Compound; Space group; Case; observed; Functional; Remark; Result
Cs2Nb2I3Br3; Amm2; under biaxial strain of +0.5% in the (001) plane; -; LDA; -; "a 5.779 Å; b-axis lattice constant 8.027 Å; cell parameter along the c axis 14.02 Å; density 5.476 g cm⁻³; avg. NN distance r_NN 2.869 Å; shortest bond length from Br to its first coordination sphere 2.669 Å"
CaCd2S3; Cmmm; -; -; PBEsol; -; formation energy per atom -0.77 eV per atom
Sr2ZrTiO6; P4/mcc; -; -; PBEsol; -; "density 5.338 g cm⁻³; avg. NN distance r_NN 2.107 Å; a 5.603 Å; cell parameter along the c axis 8.131 Å"
MgCu2-type ScAl2; -; pressure: 10 GPa; "ScAl2 (Fd-3m) at ambient pressure: density 3.017 g/cm³ (X-ray density); ScAl2 (MgCu2 type, Fd-3m) at ambient pressure: a = 7.579 Å"; PBEsol; -; "a 7.307 Å; density 3.368 g cm⁻³; avg. NN distance r_NN 2.732 Å; shortest bond length from Sc to its first coordination sphere 3.029 Å; maximum distance from Sc to its first-shell neighbors 3.164 Å; volumetric strain -8.628 %"
copper indium sulfide; P63/mmc; -; CuInS2 (I-42d): formation enthalpy -221.7 kJ/mol; r2SCAN+D4; -; formation energy per atom -0.57 eV per atom
NaI; Fm-3m; -; NaI (Fm-3m): highest zone-centre phonon 115 cm⁻¹ (film, far-infrared transmission); r2SCAN; without LO-TO splitting; highest-frequency Γ mode without LO–TO splitting 105 cm^-1
rhombohedral chromium(III) chloride; -; -; saturation moment per atom 0.75 μB (rhombohedral low-temperature phase, in a saturating field, 2 K, magnetization); rVV10; -; net spin moment 0.75 μ_B/atom
MgPb2S2Se; Imm2; +1% biaxial strain in the (100) plane; -; PBE; -; "energy relative to the unstrained structure 1.408 meV atom⁻¹; half-trace of the in-plane stress tensor (compression negative) 0.982 GPa"
baddeleyite-type TiO2; P21/c; at 12 GPa; TiO2 (anatase, I41/amd) at ambient pressure: electron mass 1 m_e (smallest effective mass, slightly oxygen-deficient); PBEsol; -; CBM effective mass 1.37 mₑ
Ba2Zr6BCl17; I4/m; -; -; PBEsol; -; hole effective mass (harmonic mean over directions) 1.970 mₑ
AuBSi; P63/mmc; -; -; TPSS; doubtful: it includes the strain energy of another functional's geometry; formation energy per atom 0.47 eV per atom
silver aluminum telluride; I-42d; under biaxial strain of +0.75% in the (001) plane; -; PBE; -; softest optical mode frequency at q = 0 (negative if unstable) 31.20 cm^-1
YTaBr2Cl6; P1; -; -; PBE; doubtful; hole effective mass (harmonic mean over directions) 2.381 mₑ
zinc-blende GaSb; F-43m; on the lattice of AlSb; unstrained GaSb (zinc-blende, F-43m): band gap 0.68 eV (direct); PBEsol0; -; computed energy gap 0.77 eV
Mo3ReS8; Pmm2; -; -; vdW-DF-C09; -; formation energy per atom -1.11 eV per atom
GeSi2N4; Pm; under biaxial strain of +3% in the (001) plane; -; PBEsol; -; CBM effective mass 0.39 mₑ